Simulation summary

Within DFT (PBE), PtPd2NiSi4 (Pm) (-0.8% biaxial strain in the (001) plane) is found to have a unit-cell edge length a of 5.499 Å, a unit cell dimension b of 3.457 Å, a lattice parameter c of 6.034 Å, a density of 8.381 g cm⁻³, an average nearest-neighbour interatomic distance of 2.394 Å and a distance from silicon to the closest atom in its first coordination shell of 2.356 Å.
Al$_{3}$Pt$_{5}$ (Pbam, no. 55) (+2.4% biaxial strain in the (001) plane) was studied in DFT (PBEsol), where its unit-cell edge length a equals 5.540 Å, its unit cell dimension b equals 11.02 Å, its lattice parameter c equals 3.846 Å, its density equals 14.95 g cm⁻³, its average nearest-neighbour interatomic distance equals 2.588 Å and its distance from platinum to the closest atom in its first coordination shell equals 2.552 Å. When Al3Pt5 (Ge3Rh5 type, Pbam) is measured, a = 5.417, b = 10.704, c = 3.956 Å (powder XRD with LaB6 standard, on the paper's own axes). When unstrained Al3Pt5 (Pbam) is measured, the density is 15.342 g/cm³ (X-ray).